Simulation summary

LaY7O12 [C2/c], slab: large / RPBE / RPBE adsorption energy of OH 0.67 eV
thortveitite-type magnesium diphosphate / an optimally tuned hybrid / calculated bandgap energy 9.61 eV
RbAu(SeO4)2 (001) [C2/m], against: CdTe / band alignment (HSE06, as a correction to r2SCAN+rVV10) / barrier height for electron injection from CdTe (HSE06) 0.08 eV / HSE06 hole injection barrier from CdTe 1.47 eV / HSE06 limiting barrier height for carriers from CdTe 0.08 eV
Ag2CdSnTe2Se2 (100) [P1] / r²SCAN / specific surface energy 0.27 J/m²
monoclinic thulium carbodiimide / r2SCAN+rVV10 / volume 12.0 A^3/atom
Ag2CdGeTeSe3 [P1] / r2SCAN+rVV10 / formation energy from the elements -0.30 eV/atom
Be2GeSiP4 [I-4] / HSE06 / calculated bandgap energy 1.56 eV
YBi2O4Br [P4/mmm] / r2SCAN+rVV10 / volume 17.1 A^3/atom; vs experiment: volume 17.10 Å³/atom (diffraction)
Hf3GeC2 [P6_3/mmc] / r²SCAN / volume 14.7 A^3/atom
Zr2RhAu3 [P4/mmm] / r²SCAN / total magnetic moment per atom 0.00 μB/atom
Zr2PCl2 [P-3m1] / r2SCAN+D4 / volume 21.8 A^3/atom
Zr3CAs (011) [Cmcm] / r²SCAN / electron work function 3.53 eV
Bi4As2Se3 (0001) [P-3m1] / r2SCAN+rVV10 / specific surface energy 0.19 J/m²
Ti3Tc2Pd (01-12) [P-3m1] / r²SCAN / electron work function 4.53 eV
Pb5Bi2Te8 [P-3m1] / r2SCAN+rVV10 / formation energy from the elements -0.41 eV/atom
La2SbI2 [R-3m] / r2SCAN+rVV10 / total magnetic moment per atom 0.00 μB/atom